{"formula": "PbAl₂O₄", "sg": "Cmcm", "xc": "HSE06 hybrid DFT", "calculated smallest direct band-gap energy Eg,dir [eV]": 4.45}
{"formula": "Ta₄P", "sg": "I422", "xc": "r2SCAN meta-GGA", "volume [A^3/atom]": 17}
{"formula": "W5Mo4S30", "sg": "P3", "xc": "HSE06+D3", "calculated band gap Eg [eV]": 2.3}
{"formula": "ZnAl3GeN5", "sg": "C2221", "xc": "HSE06 hybrid DFT", "calculated band gap Eg [eV]": 4.4}
{"formula": "Ti₄InAlN₂ (101) surface", "sg": "Pmmn", "xc": "r2SCAN meta-GGA", "work function Φ [eV]": 3.9}
{"formula": "Ba₂LaAlO₅", "sg": "I4/mcm", "xc": "HSE06 hybrid DFT", "net spin moment [μB/atom]": 0.0}
{"formula": "Lu8Hf6O23", "sg": "P1", "case": "(21-1) surface", "xc": "r2SCAN meta-GGA", "specific surface energy [J/m2]": 1.2}
{"formula": "Ti₄Sb₂Se₃S₈", "sg": "P3", "xc": "r2SCAN+rVV10", "formation enthalpy [eV per atom]": -1.1}
{"formula": "Sc₅Pd₄Pt₅ZnSn₄", "sg": "R3m", "xc": "r2SCAN meta-GGA", "ρ [g/cm³]": 10.62, "formation energy ΔEcp relative to the most competing phases [meV atom⁻¹]": 33, "crystal binding energy relative to isolated atoms [eV per atom]": 5.13, "density of states at the Fermi level [per eV per atom]": 0.47}
{"formula": "Rb₂SrSnO₄", "sg": "I4̄", "xc": "HSE06 hybrid DFT", "volume [A^3/atom]": 22}
{"formula": "Cs₂Sr₃Ti₄O₁₁F₂", "sg": "Amm2", "xc": "r2SCAN+rVV10", "bulk modulus K [GPa]": 80}
{"formula": "CaRhO3", "sg": "C2/m", "xc": "r2SCAN meta-GGA", "calculated band gap Eg [eV]": 0.0}
{"formula": "AlSb", "sg": "Pm3̄n", "xc": "the study of doping limits (r2SCAN+rVV10, against HSE06's band edges)", "p-type Fermi-level pinning energy above the valence-band maximum [eV]": -0.52, "n-type doping limit (E_CBM − EF) [eV]": -0.24, "lower of the n-type and p-type doping limits [eV]": -0.52}
{"formula": "Zn₃As₂Se₆", "sg": "I4̄3m", "xc": "r2SCAN+rVV10", "formation enthalpy [eV per atom]": -0.5}
{"formula": "(NH4)3CsSn4F12", "sg": "P1", "xc": "r2SCAN meta-GGA", "net spin moment [μB/atom]": 0.0}
{"formula": "Sc₆Hf₄C₈Sb", "sg": "P2/m", "xc": "r2SCAN meta-GGA", "bulk modulus K [GPa]": 123}
{"formula": "Ni₉SiTe₂ (001) surface", "sg": "P4̄m2", "xc": "r2SCAN meta-GGA", "work function Φ [eV]": 4.2}
{"formula": "KNaTlGaF6", "sg": "P42/mmc", "xc": "r2SCAN meta-GGA", "volume [A^3/atom]": 14}
{"formula": "Na₃Bi₄Te₈", "sg": "P3̄m1", "xc": "r2SCAN+rVV10", "volume [A^3/atom]": 33}
{"formula": "Lu₆PtI₁₀", "sg": "P1̄", "xc": "HSE06 hybrid DFT", "calculated smallest direct band-gap energy Eg,dir [eV]": 1.53, "calculated Eg^SOC [eV]": 1.41}
{"formula": "ZnBeSe₂", "sg": "I4̄2d", "xc": "r2SCAN meta-GGA", "formation enthalpy [eV per atom]": -0.9}
{"formula": "Zn₁₅Hf₁₆SnO₄₈", "sg": "R3", "xc": "HSE06 hybrid DFT", "calculated band gap Eg [eV]": 3.1}
{"formula": "InNbWO₆", "sg": "Ima2", "xc": "r2SCAN+U", "ρ [g/cm³]": 5.68, "formation energy ΔEcp relative to the most competing phases [meV atom⁻¹]": 78}
{"formula": "wurtzite CdTe", "sg": "P63mc", "xc": "HSE06+D3", "calculated smallest direct band-gap energy Eg,dir [eV]": 1.72, "calculated Eg^SOC [eV]": 1.42, "ρ [g/cm³]": 5.95, "formation energy ΔEcp relative to the most competing phases [meV atom⁻¹]": 5, "experiment": "density 5.9 g/cm³ (wurtzite, 300 K); CdTe (P63mc): band gap 1.47 eV (film, UV-Vis absorption)"}
{"formula": "BaSr₃Mn₂Ti₂O₁₂", "sg": "P6₃/mmc", "case": "neutral vacancy on the O sublattice", "xc": "r2SCAN meta-GGA", "vacancy-induced Δμ_tot [μ_B]": 0.00}
{"formula": "Bi₁₃O₂₀", "sg": "I23", "xc": "HSE06 hybrid DFT", "remark": "the magnetic order is undecided", "site magnetic moment (max.) [μ_B]": 0.20, "μ_0M_s [T]": 0.02}
{"formula": "Ca₃Hf₆N₈", "sg": "P3̄m1", "xc": "DFT (PBEsol)", "formation enthalpy [eV per atom]": -1.7}
{"formula": "Ba₄Sr₂C₉ (131̄) surface", "sg": "C2/m", "xc": "r2SCAN+rVV10", "specific surface energy [J/m2]": 0.7}
{"formula": "NbSeS₂", "sg": "P1̄", "xc": "r2SCAN+rVV10", "calculated band gap Eg [eV]": 0.1}
{"formula": "K₃MoO₅", "sg": "C2/c", "xc": "r2SCAN+U", "shear modulus μ [GPa]": 15, "modulus of elasticity in tension [GPa]": 38}
{"formula": "Cu5InSi2Se8", "sg": "P1", "xc": "r2SCANh", "formation enthalpy [eV per atom]": -0.4}
{"formula": "Ca₅TeSe₄ (101̄7) surface", "sg": "R3̄m", "xc": "r2SCAN+rVV10", "specific surface energy [J/m2]": 0.7}